DFT results

formula  space group  case  experimental value  method  remark  result
PbCdSeTe  P3m1  -  -  PET-OMAD-S (machine-learned potential)  -  atomic volume 35.4 Å³ per atom
K5CuP2  R-3m  -  -  PET-OMat-S (machine-learned potential)  -  atomic volume 29.8 Å³ per atom
BeZrIrAl  P-43m  -  -  LDA  doubtful: it includes the strain energy of another functional's geometry  energy relative to the F-43m ordering 138.2 meV/atom
Ta4Os2NiPdSn4  I-4  -  -  r2SCAN  -  ΔEf -0.26 eV per atom
WTaMoRu5  Cm  -  -  TM  -  DOS near EF (about ±0.2 eV) 0.894 states/eV per atom
Mg2NiCu3  R-3m  -  -  r2SCAN  -  atomic volume 13.7 Å³ per atom
BAl2Sb2As  P3m1  -  -  WC  -  atomic volume 23.7 Å³ per atom
TiGeO4  C2/m  C2/m-type order, 75% pairs of dissimilar atoms  -  r2SCAN  -  mass per unit volume 4.642 g cm⁻³; average nearest-neighbour interatomic distance 1.890 Å; lattice parameter along the a axis 10.25 Å; unit cell dimension b 3.710 Å; unit-cell edge length c 7.445 Å; cell angle beta (conventional cell) 111.2 deg
Co2RhNi2Al5  Amm2  -  -  PET-OMat-S (machine-learned potential)  without LO-TO splitting  highest optical phonon frequency at Γ 378 cm-1
V2Ta3Si4  P21/c  -  -  GAM  doubtful: it includes the strain energy of another functional's geometry  ΔEf -0.96 eV per atom
CdSbTe2Cl  C2/m  -  -  SOGGA  -  ΔEf -0.37 eV per atom
In3Ga2AlP6  Pm  -  -  PBEsol  -  longitudinal acoustic velocity (polycrystalline average) 5.497 km/s; isotropic aggregate VS 3.069 km/s; elastic Debye temperature θD 359.5 K
Ba2Bi2O5  P21/c  P = 4.5 GPa  -  N12  -  directionally averaged hole effective mass (harmonic mean) 1.554 m_0
PbSnSTe  P21/m  -  -  PBEsol  -  lattice parameter along the a axis 7.415 Å; unit cell dimension b 4.303 Å; unit-cell edge length c 7.473 Å; mass per unit volume 7.178 g cm⁻³; average nearest-neighbour interatomic distance 2.948 Å; cell angle beta (conventional cell) 109.6 deg
orthorhombic MnCoSi  Pnma  +3% biaxial strain in the (001) plane  unstrained MnCoSi (Pnma): ordered moment 2.6 μB (for Mn, 4.2 K, neutron diffraction)  r2SCAN  -  DOS near EF (about ±0.4 eV) 0.294 states/eV per atom; near-EF spin polarization -4.47 %; largest atomic spin magnetic moment 3.511 Bohr magnetons
TiSHCl  R3m  on the lattice of ZrSHCl  -  r2SCAN  -  computed Eg 1.16 eV
LuTaN2O  P4mm  P = 10 GPa  -  r2SCAN  -  directionally averaged hole effective mass (harmonic mean) 0.473 m_0; Hill shear modulus 49.86 GPa; Hill Young's modulus EH 137.4 GPa; C11 337.3 GPa; C12 148.8 GPa
AgCo4Ni3  C2/m  -  -  PBEsol  -  DOS near EF (about ±0.2 eV) 1.157 states/eV per atom; near-EF spin polarization -73.75 %; largest atomic spin magnetic moment 1.670 Bohr magnetons
Mg2SnHg2S5  R3m  -  -  revTPSS  -  computed Eg 0.00 eV
iron(II) pyrophosphate (Fe2P2O7)  C2/m  [010] axis strained uniaxially by +1%  -  PBE0  -  net spin moment 0.73 μB per atom
L12 CoPt3  -  (110) in-plane biaxial strain of -1%  unstrained Co0.25Pt0.75 (Pm-3m): saturation moment per atom 0.7 μB  AM05  -  net spin moment 0.70 μB per atom
TaIrCoCu  F-43m  -  -  r2SCAN  -  ΔEf -0.24 eV per atom
C14H10P4  P-1  -  -  r²SCAN+D4  doubtful: it includes the strain energy of another functional's geometry  ΔEf 0.08 eV per atom
CdGePAs  Pc  -  -  PET-OMAD-S (machine-learned potential)  -  ΔEf -0.07 eV per atom